{"formula": "Li₂HCl", "sg": "R3̄m, #166", "case": "(112̄0) surface, 15.0 Å thin film", "xc": "LDA", "ionization energy [eV]": 5.61}
{"formula": "Li2MgMnF6", "sg": "R3", "case": "Pt substituting for Li (site 1 of 2), 1 in 8", "xc": "WC", "net spin moment of the cell [μB]": 21, "largest spin moment on one atom [μB]": 4.566}
{"formula": "AgGaSO", "sg": "I212121", "xc": "PBEsol", "calculated band gap [eV]": 0.00}
{"formula": "Sr₂Ca₃Ir₂ intermetallic", "sg": "P1̄, #2", "xc": "r²SCAN", "lattice constant a [Å]": 4.272, "lattice constant b [Å]": 6.366, "lattice constant c [Å]": 8.661, "density [g/cm³]": 5.502, "mean distance to the nearest neighbour [Å]": 2.971, "mean distance from Ir to its 9 nearest neighbours [Å]": 3.160}
{"formula": "Mg14YSc", "sg": "P4/mmm", "case": "neutral O interstitial, 64-atom cell, from the pure elements", "xc": "PBEsol", "defect formation energy [eV]": -4.51}
{"formula": "BaBiO3", "sg": "R3", "case": "Pb substituting for Bi (site 2 of 2), 1 in 8", "xc": "r2SCAN+rVV10", "calculated widest gap near the Fermi level [eV]": 1.828, "calculated gap between filled and empty levels [eV]": 0.000}
{"formula": "cobalt iridium platinum silicide Co₃IrPt₄Si₄", "sg": "I4̄2m, #121", "xc": "HSE06", "remark": "doubtful: it includes the strain energy of another functional's geometry", "energy of mixing from CoPtSi and IrPtSi in the P4/nmm structure [meV/atom]": 2.369}
{"formula": "Sc₃CoCu₂ intermetallic", "sg": "Cmmm, #65", "xc": "MACE-MPA-0 (machine-learned potential)", "bulk modulus [GPa]": 92}
{"formula": "MgHfNi₄ intermetallic", "sg": "F4̄3m, #216", "xc": "TPSS", "density of states within about 0.4 eV of the Fermi level [states/eV per atom]": 0.749}
{"formula": "PoSe₃", "sg": "Im3̄m, #229", "case": "(001) surface, 17.6 Å thin film", "xc": "HSE06", "remark": "doubtful", "work function [eV]": 5.47}
{"formula": "In4AlAs5", "sg": "Cm", "xc": "PBEsol+D3(BJ)", "calculated gap between filled and empty levels [eV]": 0.104}
{"formula": "Y₂O₂BrI", "sg": "P4mm, #99", "case": "tellurium-for-bromine substitution, site fraction 1/4", "xc": "LDA", "calculated widest gap near the Fermi level [eV]": 2.787, "calculated gap between filled and empty levels [eV]": 0.000}
{"formula": "ZrNi₃Zn₂ intermetallic", "sg": "P3̄m1, #164", "case": "(101̄0) surface, 7.2 Å thin film", "xc": "AM05", "remark": "doubtful: it includes the strain energy of another functional's geometry", "surface energy [J/m2]": 2.35}
{"formula": "Cu2SeTe", "sg": "I-42d", "xc": "PBEsol+DMFT", "largest lasting moment of a d shell in the paramagnet [μB]": 0.012, "largest instantaneous moment of a d shell [μB]": 0.421, "mass enhancement of the quasiparticles": 1.009}
{"formula": "CoPdCuSn", "sg": "P3m1", "case": "(11-20) surface, 7.8 Å film", "xc": "HSE06", "net moment [μB/atom]": 0.48}
{"formula": "LaPdZnGa₂ intermetallic", "sg": "I4̄m2, #119", "xc": "r²SCAN", "density of states within about 0.2 eV of the Fermi level [states/eV per atom]": 0.619}
{"formula": "Y5ScAs3Te3", "sg": "Cm", "xc": "r2SCAN+D3(BJ)-ATM+SOC", "calculated band gap [eV]": 0.00}
{"formula": "cesium copper fluoride CsCuF₃", "sg": "P4/mbm, #127", "case": "(101) surface, 10.0 Å thin film", "xc": "r2SCAN+D3(BJ)", "largest spin moment on one atom [μB]": 0.770}
{"formula": "GaAl₄BN₆", "sg": "P3, #143", "case": "oxygen-for-nitrogen substitution (site 1 of 4), site fraction 1/18", "xc": "GAM", "net spin moment of the cell [μB]": 1, "largest spin moment on one atom [μB]": 0.174}
{"formula": "lanthanum palladium germanide LaPdGe₂", "sg": "Cmcm, #63", "case": "(001) surface, 8.8 Å thin film", "xc": "HISS", "calculated band gap [eV]": 0.00}
{"formula": "Ti₂Ni₃ intermetallic", "sg": "Cmcm, #63", "xc": "r²SCAN", "energy of formation [eV/atom]": -0.42}
{"formula": "cadmium zinc telluride Cd₃Zn₂Te₅", "sg": "I4̄m2, #119", "case": "(100) surface, 4.5 Å thin film", "xc": "HISS", "calculated band gap [eV]": 3.09, "experiment": "Zn0.40Cd0.60Te (alloy, F-43m): band gap 1.84 eV (film, 4.5 K, exciton photoluminescence plus binding energy)"}
{"formula": "La₂Co₄SiGeN₂", "sg": "Amm2, #38", "xc": "PBEsol", "net moment [μB/atom]": 0.15}
{"formula": "Pb₄Cd₂S₃Se₃", "sg": "C2/m, #12", "case": "(010) surface, 12.4 Å thin film", "xc": "LDA", "remark": "doubtful: it includes the strain energy of another functional's geometry", "surface energy [J/m2]": 0.53}